Q: What does DFT-HSE06 give for Pb2ZnSn3S6 (space group C2/m) (on the lattice of Pb2CdSn3S6)?
A: The calculated Eg (direct) is 1.002 eV and the median photon energy hν for optical transitions is 3.264 eV.

Task: estimate the GW (G0W0 from PBE) result for CNNaO (space group R3m).
Answer: calculated Eg (direct) 7.843 eV

Q: What does PBE0 give for Mg₂PbS₃ (space group P3m1)?
A: The calculated Eg (direct) is 3.089 eV.

Q: What does DFT-PBEsol give for UO3 (space group Pm-3m)?
A: The calculated Eg (direct) is 1.834 eV.
Experimentally, UO3 (P21) has a band gap of 2.17 eV (experimental value quoted from Idriss).

Q: What does PBE0 give for Cd₄S₃Se₂Sn (space group R3m)?
A: The calculated Eg (direct) is 2.119 eV.

Q: What does DD-RSH-CAM give for Ca₂CsKSb₂ (space group P4mm) (on the lattice of CsKCa2Bi2)?
A: The calculated Eg (direct) is 2.389 eV and the median photon energy hν for optical transitions is 4.438 eV.

Q: What does evGW@r2SCAN give for AlTe₆Y₃ (space group R3̄) (at 2 GPa)?
A: The calculated Eg (direct) is 2.018 eV.

Q: What does AK13 give for o-HfO₂ (space group Pca2₁)?
A: The calculated Eg (direct) is 5.346 eV.
In the lab, HfO2 (monoclinic, P21/c) shows a smallest direct gap of 5.61 eV (powder, 300 K, diffuse reflectance).

Q: What does rMGGAC give for Pb2Zn2S3Te (space group Amm2) (at 3 GPa)?
A: The calculated Eg (direct) is 1.252 eV.

Task: estimate the r2SCAN0 result for ClCsO₂ (space group Cmcm) (-1.5% biaxial strain in the (100) plane).
Answer: calculated Eg (direct) 5.572 eV

Q: What does HSEsol give for RhBiS (space group P213) (at 3 GPa)?
A: The calculated Eg (direct) is 1.282 eV.

Task: estimate the DFT-HSE06 result for Br₄GeRb₂ (space group I4/mmm) (on the lattice of Cs2GeBr4).
Answer: calculated Eg (direct) 1.869 eV

Task: estimate the HSE06+D3(BJ) result for AuCl3 (space group P21/c) (+3% shear strain between [001] and [010]).
Answer: calculated Eg (direct) 2.507 eV and median photon energy hν for optical transitions 6.001 eV

Task: estimate the TASK result for AuCuI₆Tl₂ (space group I4/mmm).
Answer: calculated Eg (direct) 0.744 eV

Q: What does RS-DDH+SOC give for AuK₃Na₂O₂Te (space group P4̄m2) (+2% biaxial strain in the (001) plane, other dimensions held)?
A: The calculated Eg (direct) is 3.782 eV.

Q: What does DFT-HSE06 give for MgO₆PbTiZn (space group R3)?
A: The calculated Eg (direct) is 3.460 eV.

Q: What does HSE06+D3 give for C4H9PO4Se (space group Pc)?
A: The calculated Eg (direct) is 5.104 eV.

Q: What does DFT-HSE06 give for AgAlO₂ (space group Pna2₁)?
A: The calculated Eg (direct) is 2.652 eV and the median photon energy hν for optical transitions is 10.03 eV.

Q: What does DFT-HSE06 give for AsAuCs₂ (space group Cmcm)?
A: The calculated Eg (direct) is 1.586 eV, the Hill-averaged shear modulus GH is 4.71 GPa, the VRH Young's modulus is 12.93 GPa, the isotropic Poisson ratio (VRH) is 0.372, the longitudinal acoustic velocity (polycrystalline average) is 1.980 km/s and the transverse sound velocity vt of the polycrystalline aggregate is 0.895 km/s.

Task: estimate the rev-vdW-DF2 result for As₂S₂Se (space group R3̄m) (on the lattice of Sc2S2Se).
Answer: calculated Eg (direct) 0.631 eV

Task: estimate the HSE06+D3(BJ) result for C₈H₆Se₂ (space group P2₁/c) (at 3 GPa).
Answer: calculated Eg (direct) 3.176 eV

Q: What does DFT-r2SCAN give for PNO2F6 (space group C2/m) (+2% biaxial strain in the (001) plane, other dimensions held)?
A: The calculated Eg (direct) is 3.904 eV.

Task: estimate the HSE06+D3 result for CO₂ phase III (at 4 GPa).
Answer: calculated Eg (direct) 9.417 eV and direction-averaged hole mass mh (harmonic mean) 2.174 m_0

Task: estimate the DFT-HSE06 result for Ba₃O₉SrTa₂ (space group P6₃/m) (at 3 GPa).
Answer: calculated Eg (direct) 5.824 eV

Q: What does DFT-PBEsol give for Ba₃In₂O₆ (space group I4/mmm) (-1.5% uniaxial strain along [100])?
A: The calculated Eg (direct) is 1.490 eV.

Q: What does rev-vdW-DF2 give for In₂Sb₂Se₃Te₃ (space group R3m) (remark: doubtful: the gap is so narrow that the bands may be crossed or inverted)?
A: The calculated Eg (direct) is 0.194 eV.

Task: estimate the DFT-HSE06 result for As₃Be₄Rb (space group P4/mmm) (on the lattice of CsBe4As3).
Answer: calculated Eg (direct) 1.509 eV

Q: What does GW (G0W0 from r2SCAN) give for SiF4 (space group C2/c) (on the lattice of GeF4)?
A: The calculated Eg (direct) is 13.21 eV.

Q: What does vdW-DF2 give for C₂H₃P (space group Cmc2₁) (on the lattice of C2H3As)?
A: The calculated Eg (direct) is 3.454 eV.

Q: What does DFT-HSE06 give for Pb3Sn3S4Se2 (space group P3m1) (-1% uniaxial strain along [11-20]) (remark: doubtful: the cells may differ in a second way, such as a distortion that only some of them made, so their differences needn't come from the stated change)?
A: The calculated Eg (direct) is 0.429 eV and the E_strain is -0.865 meV/atom.

Task: estimate the DFT-HSE06 result for Ga5NPAs3 (space group Cm) (at 6 GPa).
Answer: calculated Eg (direct) 0.921 eV

Task: estimate the rVV10 result for FGeI₃ (space group Pnma) (at 4.5 GPa).
Answer: calculated Eg (direct) 1.111 eV